Crystal & Symmetry & System & experimental value & Theory & Remark & Result \\
\hline
Gd3Ni3Sb4 & No. 43 & - & - & PBE+U & - & net moment 0.0 μB per atom \\
bct Sn & I4/mmm & - & Sn (tetragonal, I41/amd): Debye temperature 195 K (approximate) & DFT (LDA) & - & elastic Debye temperature 142.2 K \\
LiZnN & F-43m & +1.6% biaxial strain in the (110) plane & unstrained LiZnN (F-43m): volume 9.67 Å³/atom (diffraction) & CHGNet 0.3.0 (machine-learned potential) & - & volume 10 Å³ per atom \\
PdNi & No. 187 & - & - & DFT-PBEsol & - & lattice constant a 2.661 Å; lattice constant c 4.174 Å; density 10.71 g/cm³; mean distance to the nearest neighbour 2.591 Å; shortest distance from Pd to its first shell of neighbours 2.591 Å; longest distance from Pd to its first shell of neighbours 2.661 Å \\
AlBN2 & No. 8 & - & - & DFT-PBE & without LO-TO splitting & top optical phonon 1120 cm⁻¹ \\
CoAg & No. 10 & - & - & MACE-MPA-0 (machine-learned potential) & - & lowest optical phonon at the zone centre (negative if imaginary) -59.52 cm⁻¹ \\
ScNbO4 & No. 4 & - & ScNbO4 (monoclinic wolframite-type, P2/c): band gap 4.8 eV (powder, UV-vis diffuse reflectance) & DFT-PBE & - & computed band gap 2.7 eV \\
Ge4ScBi3Te10 & Pm & - & - & PET-MAD-S 1.6 (machine-learned potential) & - & lowest optical phonon at the zone centre (negative if imaginary) -90.35 cm⁻¹ \\